Computed values

1. Ti₂NbVPt₁₂ in I4/mmm: r2SCAN formation energy from the elements -0.76 eV per atom
2. BaSrMg2Si2 in P4mm, neutral Mg-on-Ba antisite, 24-atom cell, from the pure elements: PET-OMat-S (machine-learned potential) defect formation enthalpy ΔH_f 1.45 eV
3. Sc4BBi2 in I4/mmm: r2SCAN+SOC electronic DOS in a window of about ±0.2 eV centered on the Fermi energy 0.680 states/eV per atom
4. BaYZn₂Ge₂, (112̄0) surface slab, about 8 Å thick (on the ordered crystal's own axes), with Hg for the outermost Zn: HSE06 theoretical energy band gap 0.00 eV
5. IrCoNiAl₃ in Amm2, (010) surface plane, 4.1 Å film: HSE06 electron work function 4.88 eV
6. YSc₂InN in P4/mmm, neutral H interstitial defect, 30-atom cell: WC electronic DOS in a window of about ±0.4 eV centered on the Fermi energy 0.464 states/eV per atom
7. TaPtCuZn in F4̄3m, substitutional Ni impurity at the Pt site, 1 in 8: PBEsol electronic DOS in a window of about ±0.4 eV centered on the Fermi energy 0.400 states/eV per atom
8. Zr₆AuBi₂ in P31m, neutral H interstitial defect, 27-atom cell: BLYP electronic DOS in a window of about ±0.4 eV centered on the Fermi energy 0.750 states/eV per atom
9. ordered Mg₂In₂.₅Ga₀.₅ in P1̄, (100) surface plane, 10.2 Å film: HSE06 electron work function 3.78 eV
10. Ba₂Ag₂Cu₂SeS₃ in Cm: BEEF-vdW (remark: doubtful: the cell and its end members may not have kept one structure) mixing energy relative to BaAgCuSe₂ and BaAgCuS₂ in the Cmme structure 2.153 meV atom⁻¹
11. MgCd₂HgS₄ in Pm: HSE06 theoretical largest eigenvalue gap in the neighborhood of the Fermi level 2.090 eV, theoretical energy gap between occupied and unoccupied states 2.090 eV
12. Ba2CuZn3Sn4 in C222, Al substituting for Sn (site 1 of 3), 1 in 12: HSE12s (remark: doubtful) electronic DOS in a window of about ±0.4 eV centered on the Fermi energy 0.288 states/eV per atom
13. CsKCd2P2 in P-3m1, (11-20) surface, 8.8 Å film: LDA ionization potential (IP) 3.65 eV
14. La6PS5 in C2/m: PBEsol (remark: without LO-TO splitting) highest phonon wavenumber at q = 0 (without LO–TO splitting) 274 cm⁻¹
15. Sr₃Pd₂Ge₄, (110) surface slab, about 8 Å thick (on the ordered crystal's own axes), with Cu for the outermost Pd: optB88-vdW electron work function 3.55 eV
16. AlB2-type TaB2 in P6/mmm, (10-11) surface, 12.4 Å film: HISS electron work function 4.41 eV; vs measured: TaB2 (P6/mmm): work function = 4.09 eV (298 K)
17. Ba₄Ag₄ZnCoO₄Se₄ in Cmmm: SevenNet-l3i5 (machine-learned potential) highest Γ-point phonon frequency of the simulation cell 419.2 cm⁻¹
18. WReSe₄ in Pmmn, freestanding sheet, 2 layers: mTASK electron work function 3.82 eV
19. Pt₅Cu in Cmmm, (010) surface plane, 5.8 Å film: PBEsol electron work function 5.80 eV
20. SrZn2P2 in I4/mmm, (101) surface, 11.2 Å film: TM theoretical min. direct gap 1.079 eV; vs measured: bulk SrZn2P2 (P-3m1): smallest direct gap = 1.89 eV (powder, diffuse reflectance)
21. ScPdSi in P6̄m2, (112̄0) surface plane, 6.3 Å film: HSE06 (remark: doubtful: the cells may differ in a second way, such as a distortion that only some of them made, so their differences needn't come from the stated change) electron work function 4.13 eV
22. Ba₅TaN₄F₂ in Amm2: r2SCAN+SOC electronic DOS in a window of about ±0.4 eV centered on the Fermi energy 0.196 states/eV per atom
23. Cs₂CuAuCl₂Br₄ in I4/mmm, (100) surface plane, 11.2 Å film: PBEsol E_vac − E_CBM 5.25 eV
24. La4Sc in I4/mmm, (101) surface, 3.6 Å film: HSE06 theoretical energy band gap 0.00 eV
25. Ta₂Se₃ in P2₁/m, (010) surface plane, 10.1 Å film: r2SCAN avg. NN distance r_NN 2.546 Å, height difference between the highest and lowest nuclei in the film 9.793 Å, shortest interatomic distance 2.472 Å
26. In2HfO5 in Cmcm, (001) surface, 10.7 Å film: MVS ionization potential (IP) 6.07 eV
27. TiVO₄ in P2₁2₁2₁: HSE12s theoretical energy band gap 3.00 eV
28. Sb8Se3 in C2/m: r2SCAN+D3(BJ) a-axis length 7.277 Å, lattice constant b 4.205 Å, c lattice constant 21.08 Å
29. Hf₂Ni₁₂P₇ in P6̄, substitutional Ti impurity at the Hf site (15-fold site), 1 in 4: r2SCAN+SOC electronic DOS in a window of about ±0.4 eV centered on the Fermi energy 0.461 states/eV per atom
30. VMnAl2 in F-43m, (110) surface, 8.3 Å film: HLE16 net spin moment 1.90 Bohr magnetons per atom
31. Mg2MnSe3 in Cm, neutral Mg vacancy, 30-atom cell: BLYP (remark: not the ground state) total magnetization of the cell 23 μB, largest local magnetic moment (spin contribution) 4.424 μB
32. BaAg₂Bi₂ in P1̄, substitutional Zn impurity at the Ag site (6-fold site), 1 in 12: r2SCAN substitutional energy -0.16 eV